{"compound": "Cu2H2OS", "space_group": "Pm, #6", "system": "-1.6% uniaxial strain along [010]", "method": "DFT (PBE)", "average strain perpendicular to the loading direction [%]": 0.757}
{"compound": "Zn3In2S6", "space_group": "P3m1, #156", "system": "+1.2% biaxial strain in the (0001) plane", "experimental value": "Zn3In2S6 (P3m1): optical gap = 2.74 eV (extrapolated as for an indirect gap, at room temperature, by diffuse reflectance, on a powder)", "method": "PBE+D3(BJ)", "computed Eg [eV]": 0.22}
{"compound": "ordered Ge0.5Si0.5O2", "space_group": "P2_1, #4", "system": "-2.4% biaxial strain in the (100) plane", "method": "PET-OMat-S (machine-learned potential)", "energy difference ΔE with respect to the unstrained lattice [meV per atom]": 2.810, "average in-plane stress (tensile positive) [GPa]": -1.230}
{"compound": "YInGa4Al2N8", "space_group": "Pm, #6", "system": "-2.4% uniaxial strain along [100]", "method": "PBE0@PBE", "computed Eg [eV]": 3.35}
{"compound": "CdSiN2", "space_group": "P3m1, #156", "system": "at 10 GPa", "method": "DFT (PBE)", "a-axis length [Å]": 3.070, "unit-cell edge length c [Å]": 5.708, "mass per unit volume [g/cm3]": 6.006, "average nearest-neighbor distance [Å]": 1.816, "⟨d⟩ from the Cd site to its 4 NNs [Å]": 2.164}
{"compound": "TiV2TaO8", "space_group": "Pm, #6", "method": "DFT (PBE)", "⟨d⟩ from the V site to its 6 NNs [Å]": 1.989}
{"compound": "GeSi3O8", "space_group": "P321", "system": "-2% biaxial strain in the (0001) plane", "method": "rigid-ion Morse (force field)", "energy difference ΔE with respect to the unstrained lattice [meV per atom]": 4.657, "average in-plane stress (tensile positive) [GPa]": -1.741}
{"compound": "InGaAlAs3", "space_group": "P3m1, #156", "method": "DFT-LDA", "lowest ω_opt(Γ) (< 0 if imaginary) [cm-1]": 43.89}
{"compound": "SrCo3Ru4O12", "space_group": "Im-3, #204", "method": "PBE+U", "magnetic moment per atom [Bohr magnetons per atom]": 0.05}
{"compound": "Zr3Co2Si7", "space_group": "Cmmm, #65", "method": "DFT (PBE)", "formation enthalpy [eV per atom]": -0.64}
{"compound": "potassium hexabromoselenate (K2SeBr6)", "space_group": "Fm-3m, #225", "system": "at 1 GPa", "experimental value": "K2SeBr6 (Fm-3m) at ambient pressure: volume = 30.91 Å³/atom (diffraction)", "method": "DFT-LDA", "average volume per atom [Å3/atom]": 27.4}
{"compound": "RuPdNiSi6", "space_group": "Imm2, #44", "method": "optB88-vdW", "average DOS within approximately ±0.2 eV of the Fermi level [states/eV per atom]": 0.264}